Calculated properties

Nb2VCN2 (Pm) / HSE12 / electronic density of states near the Fermi level (within about 0.4 eV): 0.313 states/eV per atom
ZrAuAl2(010) surface (Cmcm), d_slab = 15.3 Å / r2SCAN / workfunction: 3.74 eV
Al2S2ClBr (Cm), neutral vacant bromine site (Va_Br), 36-atom supercell / r2SCAN+D3(BJ) / net μ_spin per cell: 1 Bohr magnetons / maximum local spin moment: 0.292 Bohr magnetons
CsLiCl2 (P4/nmm), tellurium at the chlorine position (Te_Cl) (6-fold site), substitution level 1/16 / PBEsol+D3(BJ) / net μ_spin per cell: 1 Bohr magnetons / maximum local spin moment: 0.852 Bohr magnetons
FeZrBr6 (C2/m), copper at the iron position (Cu_Fe), substitution level 1/4 / rVV10 (remark: doubtful: the moment doesn't fit the electron count, so bands are partly filled on this k-mesh) / calculated maximum bandgap in the neighbourhood of the Fermi energy: 0.740 eV / calculated HOMO-LUMO gap: 0.000 eV
WMoRh2 (I4/mmm), neutral molybdenum antisite on the tungsten site (Mo_W), 32-atom supercell, elemental reference states / TM (remark: doubtful: it includes the strain energy of another functional's geometry) / formation enthalpy: -0.05 eV
Sn3Sb4 (C2/m) / r2SCAN-L / electronic density of states near the Fermi level (within about 0.4 eV): 0.402 states/eV per atom
tantalum tetratelluride (P4/mcc), vanadium at the tantalum position, substitution level 1/8 / r2SCAN0 (remark: doubtful) / calculated maximum bandgap in the neighbourhood of the Fermi energy: 0.917 eV / calculated HOMO-LUMO gap: 0.917 eV; vs lab value: undoped TaTe4 (P4/mcc): band gap 0 eV (metallic, no gap)
HfW2MoSi7As (Amm2), dopants on nearby sites / r2SCAN+rVV10 (remark: doubtful: the reference from which the result counts may be unsound) / defect pairing energy (negative when pairing is favourable): 0.009 eV
La6RhP2S3 (C2/m), neutral S vacancy (site 2 of 2), 36-atom cell / r2SCAN / average outward breathing displacement of the defect's nearest neighbours: 0.040 Å / maximum host-atom displacement Δr_max: 0.078 Å
Fe4Pt3Ni2 (C2/m) / PBEsol / magnetic moment: 1.48 μ_B/atom
Sc2NiIn2Sn4(100) surface (Cmmm), d_slab = 4.2 Å / LDA / electronic density of states near the Fermi level (within about 0.2 eV): 0.654 states/eV per atom
WMoS2Te2 (R3m), chromium at the molybdenum position (Cr_Mo), substitution level 1/4 / r2SCAN+rVV10 / ΔE_sub: 0.86 eV
MgCd3Zn2O6 (Cm), manganese at the zinc position (Mn_Zn) (site 1 of 2), substitution level 1/4 / r2SCAN+rVV10 / net μ_spin per cell: 4.958 Bohr magnetons / maximum local spin moment: 4.061 Bohr magnetons
Al5N4As (Cm), indium at the aluminum position (In_Al) (next to 4 N), substitution level 1/15 / r2SCAN / ΔE_sub: 2.87 eV
Ta4V5WC5 (P3m1), zirconium at the tantalum position (Zr_Ta) (site 2 of 4), 25% Zr doping / HSE06 / electronic density of states near the Fermi level (within about 0.4 eV): 0.362 states/eV per atom
TaW7 (P4/mmm), Pb substituting for Ta, 1 in 4 / SOGGA / electronic density of states near the Fermi level (within about 0.4 eV): 0.419 states/eV per atom
Y5Sb3 (P63/mcm) / r2SCAN / lattice parameter along the a axis: 8.979 Å / c: 6.337 Å; vs lab value: a = 8.889, c = 6.326 Å (powder X-ray diffraction)
MgSe (R3m), I substituting for Se (site 3 of 3), 1 in 12 / HSE06 / calculated maximum bandgap in the neighbourhood of the Fermi energy: 2.315 eV / calculated HOMO-LUMO gap: 0.386 eV / net μ_spin per cell: 0.999 Bohr magnetons / maximum local spin moment: 0.028 Bohr magnetons; vs lab value: undoped MgSe (zinc blende, F-43m): band gap 4.05 eV (300 K)
Ni2Cu4Al9 (P-3m1), cobalt at the nickel position (Co_Ni), substitution level 1/6 / r2SCAN / ΔE_sub: 0.14 eV
PdAuAg6 (P-6m2), copper at the gold position (Cu_Au), substitution level 1/6 / HSE06 / electronic density of states near the Fermi level (within about 0.4 eV): 0.221 states/eV per atom
MgTiIrPt (I-4m2), Co substituting for Pt, 1 in 8 / MACE-MPA-0 (machine-learned potential) / ΔE_sub: 1.31 eV
barium tellurate(001) surface (P21/c), d_slab = 13.5 Å / PBEsol / electron affinity (EA): 3.02 eV
IrCo6Ni5 (Cmmm), palladium at the cobalt position (Pd_Co) (next to 4 Co, 2 Ir and 6 Ni), substitution level 1/18 / r2SCAN+rVV10 / electronic density of states near the Fermi level (within about 0.4 eV): 0.851 states/eV per atom / spin polarization ratio near the Fermi energy: -62.77 % / net μ_spin per cell: 46.35 Bohr magnetons / maximum local spin moment: 2.060 Bohr magnetons
Mg2Sc2MnS6(110) surface (C2/m), d_slab = 5.2 Å / r2SCAN / electron affinity (EA): 3.88 eV
Hf2CoRh (P4/mmm) / PBEsol+DMFT / largest local d moment surviving at long times in the paramagnet: 0.459 Bohr magnetons / maximum equal-time d-shell moment: 1.473 Bohr magnetons / ratio of the quasiparticle effective mass to the band mass: 1.383
La2Fe2CoPtB4 (C222) / HSEsol / average volume per atom: 13.7 Å³ per atom
Ca4Ta4SO13 (P1), dopants on nearby sites / HSE06 / calculated maximum bandgap in the neighbourhood of the Fermi energy: 2.803 eV / calculated HOMO-LUMO gap: 2.803 eV / defect pairing energy (negative when pairing is favourable): -0.555 eV
TiRuFeAl (F-43m), copper at the ruthenium position (Cu_Ru), substitution level 1/8 / PBEsol / electronic density of states near the Fermi level (within about 0.4 eV): 0.880 states/eV per atom / spin polarization ratio near the Fermi energy: -29.21 % / net μ_spin per cell: 3.718 Bohr magnetons / maximum local spin moment: 0.547 Bohr magnetons
Al2Ga3Sb3Se3 (Pmm2) / HSE06 / calculated band gap: 0.89 eV
ScZrBi, thin (001)-oriented layer, about 8 Å thick, orientation given in the ordered crystal's axes, with hafnium in place of the outermost scandium / r2SCAN / electronic density of states near the Fermi level (within about 0.2 eV): 1.011 states/eV per atom
MgAu2AgAl2(10-10) surface (P-3m1), d_slab = 3.9 Å / PBEsol / electronic density of states near the Fermi level (within about 0.2 eV): 0.390 states/eV per atom